With PET-OMat-S (machine-learned potential), we obtain for monoclinic HfTiO4 (Pc) (-0.8% (001) biaxial strain) a volume of 11 Å³ per atom.

With GGA-PBE, we obtain for tetragonal Sr2Co2O5 (P4/mmm) (magnetic ordering: ferromagnetic) a density of states within about 0.2 eV of the Fermi level of 0.633 states/eV per atom, a spin polarisation near the Fermi level of -86.80 % and a largest spin moment on one atom of 2.155 μB. In the lab, SrCoO2.5 (Ima2) shows an ordered moment of 3.12 μB (for Co, give or take 0.13, the larger of two, on the octahedral site, at 10 K, by neutron diffraction, on a powder).

With GGA-PBEsol, we obtain for rhombohedral AgAu2Sb (R-3m) (at 4.5 gigapascals) a volume of 18 Å³ per atom.

Calculations on rhombohedral NaSbTe2 (R-3m) with PET-OMat-S (machine-learned potential) yield a bulk modulus of 28 GPa.

With GGA-PBE, we obtain for CSn3 (P-4m2) a density of states within about 0.2 eV of the Fermi level of 0.397 states/eV per atom and a mean Fermi velocity of 7.625 10⁵ m/s.

With GGA-PBEsol, we obtain for tetragonal Cr3SnP (P-421m) (remark: doubtful) a density of states within about 0.2 eV of the Fermi level of 0.633 states/eV per atom, a spin polarisation near the Fermi level of 35.69 % and a largest spin moment on one atom of 2.107 μB.

Calculations on Na6InAuS4 (R-3) with GGA-PBEsol (remark: doubtful) yield a hole mass (harmonic mean over directions) of 1.024 m_e.

Calculations on Ga2InP2Sb (P3m1) with LDA yield a lowest optical phonon at the zone centre (negative if imaginary) of 43.76 cm⁻¹.

Calculations on CdHgSSe (P3m1) with r²SCAN (remark: without LO-TO splitting) yield a highest zone-center phonon of 255 cm⁻¹.

With rev-vdW-DF2, we obtain for monoclinic In3AlB2N6 (Cm) a formation energy of -0.2 eV per atom.

Calculations on trigonal CrNiSe2 (P-3m1) with PET-OMat-S (machine-learned potential) yield a volume of 17 Å³ per atom.

With GGA-PBE, we obtain for β-quartz GeO2 (P6222) a density of 3.435 g/cm³, a mean distance to the nearest neighbour of 1.752 Å, a lattice constant a of 5.427 Å, a lattice constant c of 5.948 Å and a shortest distance from Ge to another atom of 1.752 Å. In the lab, GeO2 (phase not stated) shows a density of 4.228 g/cm³ (298 K).

Calculations on Hf3NbAlSi3 (Pm) with PW91 yield a density of states within about 0.2 eV of the Fermi level of 0.250 states/eV per atom.

Calculations on orthorhombic Zn5Se3Te2 (Imm2) (under uniaxial strain of +2% in the [001] direction, other dimensions fixed) with r²SCAN yield a hole mass (harmonic mean over directions) of 0.394 m_e, an energy relative to the unstrained cell of 2.266 meV/atom and a uniaxial stress, positive in tension of 1.568 GPa.

With LDA, we obtain for FeCoSi2 (P21) a calculated band gap of 0.0 eV.

With rSCAN, we obtain for cotunnite HfO2 (Pnma) (at 4.5 GPa) an electron effective mass of 0.83 electron masses.

With GGA-PBE, we obtain for beta-quartz SiO2 (uniaxial [11-20] strain of +2%) a calculated band gap of 5.5 eV. In experiments on unstrained SiO2 (quartz, P3121), the band gap is 9.0 eV (approximate).

With MACE-MPA-0 (machine-learned potential), we obtain for orthorhombic Sc2YAl3O9 (Cmmm) a formation energy of -3.1 eV per atom.

With PET-OMAD-S (machine-learned potential), we obtain for trigonal TaNbP2 (P3m1) a shear modulus (Hill average) of 87.92 GPa, a Young's modulus (Hill average) of 226.5 GPa, an elastic constant C11 of 272.5 GPa, an elastic constant C12 of 140.1 GPa, an elastic constant C13 of 121.5 GPa and an elastic constant C33 of 292.4 GPa.

With GGA-PBE, we obtain for Pb2SnTiO6 (R3m) (-0.8% uniaxial strain along [0001]) a lattice constant a of 5.745 Å, a lattice constant c of 14.08 Å, a density of 8.382 g/cm³, a mean distance to the nearest neighbour of 2.083 Å, a shortest distance from Sn to its first shell of neighbours of 2.033 Å and a longest distance from Sn to its first shell of neighbours of 2.134 Å.

With PBE+D3(BJ), we obtain for monoclinic Al3PAsSb (Cm) a formation energy of -0.3 eV per atom.

With GGA-PBEsol, we obtain for Y2InN3 (P-3m1) (at 10 GPa) a volume of 13 Å³ per atom.

With GGA-PBEsol, we obtain for tetragonal AgCuGa2Se4 (I-4) (-2% (001) biaxial strain) (remark: doubtful: the gap is so narrow that the bands may be crossed or inverted) a calculated smallest direct gap of 0.144 eV.

With PBE+D3(BJ), we obtain for cubic perovskite CsMgF3 (under uniaxial strain of +3% in the [111] direction, other dimensions fixed) a hole mass (harmonic mean over directions) of 1.375 m_e, an energy relative to the unstrained cell of 4.555 meV/atom and a uniaxial stress, positive in tension of 3.717 GPa.